## B2 YAg
BLYP results
atomic volume: 25 A^3/atom
lab value: volume = 23.70 Å³/atom (diffraction)

## AlBN2 (space group P-4m2), +1.5% (001) biaxial strain
PET-MAD-S 1.6 (machine-learned potential) results
atomic volume: 8 A^3/atom

## half-Heusler hafnium nickel stannide (space group F-43m), at 4 GPa
PET-OMAD-S (machine-learned potential) results
atomic volume: 18 A^3/atom
lab value: HfNiSn (F-43m) at ambient pressure: volume = 18.77 Å³/atom (diffraction)

## cubic perovskite caesium calcium chloride
PBEsol results
atomic volume: 31 A^3/atom

## Ga2AlP2Sb (space group I-4m2)
LDA results
atomic volume: 22 A^3/atom

## ordered Sc0.5Al0.5N (space group P3m1), -4.5% (0001) biaxial strain
PBEsol results
atomic volume: 12 A^3/atom

## Ru4AlSi3 (space group Im-3m)
PBEsol results
atomic volume: 12 A^3/atom

## antifluorite dimagnesium germanide
PET-OMAD-S (machine-learned potential) results
atomic volume: 21 A^3/atom

## MgAg2In (space group Fm-3m)
LDA results
atomic volume: 18 A^3/atom

## wurtzite cadmium(II) telluride, at 4.5 GPa
PBEsol results
atomic volume: 31 A^3/atom
lab value: CdTe (F-43m) at ambient pressure: volume = 34.01 Å³/atom (diffraction)

## rhombohedral tetraaluminium tricarbide (space group R-3m), at 10 GPa
PET-OMAD-S (machine-learned potential) results
atomic volume: 11 A^3/atom
lab value: Al4C3 (R-3m) at ambient pressure: volume = 11.42 Å³/atom (diffraction)

## CuPt-ordered In0.5Al0.5P
PBE+D3(BJ) results
atomic volume: 23 A^3/atom

## ordered AlAs0.5Sb0.5 (space group P-4m2), at 1 GPa
r²SCAN results
atomic volume: 26 A^3/atom

## 2H-copper indium oxide
PET-MAD-S 1.6 (machine-learned potential) results
atomic volume: 14 A^3/atom
lab value: CuInO2 (R-3m): volume = 13.60 Å³/atom (diffraction)

## YSc2AlN4 (space group Cmmm)
r²SCAN results
atomic volume: 11 A^3/atom

## HAlO2 (space group Pmn21)
PBE+D3(BJ) results
atomic volume: 7 A^3/atom
lab value: volume = 7.05 Å³/atom (diffraction)